DFT results

When Cd2GeTe4 [I-4] is calculated with PET-MAD-S 1.6 (machine-learned potential), the formation energy per atom is -0.35 eV/atom.
When OZn (ε_biax = -0.8% in the (11-20) plane) is calculated with DFT-LDA, the calculated minimum direct band gap is 0.785 eV. Measurements on unstrained OZn (P63mc) find a band gap of 3.4 eV.
When GePdZr [P-6m2] is calculated with DFT (PBEsol), the DOS within ~0.2 eV of EF is 0.426 states/eV per atom, the mean Fermi velocity ⟨vF⟩ is 4.874 10⁵ m/s, the GH is 71.76 GPa, the Hill-averaged Young's modulus is 187.1 GPa, the stiffness matrix element C11 is 291.1 GPa and the stiffness matrix element C12 is 133.9 GPa.
We ran DFT (PBEsol) on MgZn3S4 [P-43m] and found that its mean electronic dielectric constant ε∞ is 5.559, its orientationally averaged refractive index in the long-wavelength limit is 2.358 and its birefringence n∥ − n⊥ relative to the optic axis is 0.000.